Simulation summary

When a sheet of TiReS2Se2 is calculated with rSCAN (remark: doubtful), the workfunction is 5.92 eV. We ran GW (G₀W₀@PBE) on InGa2N3 (I-4m2, #119) and found that its calculated Eg^dir is 1.449 eV. We ran rSCAN on Ag3Zn (Pm-3m, #221) and found that its average vF is 12.55 10⁵ m/s. When Ga2AlPAs2 (Cm) is calculated with MS2 (remark: doubtful: it includes the strain energy of another functional's geometry), the ΔHf is -0.46 eV atom⁻¹. When PtCu5 (P4/mmm, #123) is calculated with PBEsol, the ΔHf is -0.04 eV atom⁻¹. Experiment gives unstrained PbS (cubic, Fm-3m) a density of 7.5 g/cm³. When galena (PbS) (+0.5% biaxial strain in the (001) plane) is calculated with PBE, the crystal density is 7.263 g/cm³, the mean distance to the closest neighbouring atom is 3.000 Å, the d_min(S–first shell) is 3.000 Å, the longest center-to-vertex distance in the S coordination polyhedron is 3.019 Å and the ε⊥ (normal to the (001) plane) is -0.132 %. We ran r2SCAN on SnSiGe (Cm, #8) (-0.8% biaxial strain in the (100) plane) and found that its strain energy is 1.539 meV per atom and its mean biaxial stress (tension positive) is -1.222 GPa. When CsCl-type CsAu (-1% uniaxial strain along [110]) is calculated with PBE (remark: without LO-TO splitting), the highest-frequency Γ mode without LO–TO splitting is 49 cm^-1. We ran PBEsol on Nb3As (Pm-3n) (+2.25% shear strain between [001] and [110]) and found that its strain energy is 2.361 meV per atom and its shear stress is 2.015 GPa. When Al3In (I4/mmm, #139) (-2% biaxial strain in the (001) plane) is calculated with LDA (remark: doubtful: the k-mesh, or the interpolation on it, may be too coarse), the strain energy is 1.656 meV per atom and the mean biaxial stress (tension positive) is -0.384 GPa. As measured, NiMnSb (F-43m) has a = 5.913 Å (diffraction) and a density of 7530 kg/m³ (C1_b half-Heusler). We ran PBEsol on half-Heusler NiMnSb and found that its unit-cell edge length a is 5.816 Å, its crystal density is 7.948 g/cm³ and its mean distance to the closest neighbouring atom is 2.518 Å. In experiments on unstrained BaTiO3 (P4mm), the smallest direct gap is 3.05 eV (298 K, optical absorption). We ran PBE0 on orthorhombic perovskite BaTiO3 (+2.4% biaxial strain in the (001) plane) and found that its calculated Eg^dir is 4.746 eV.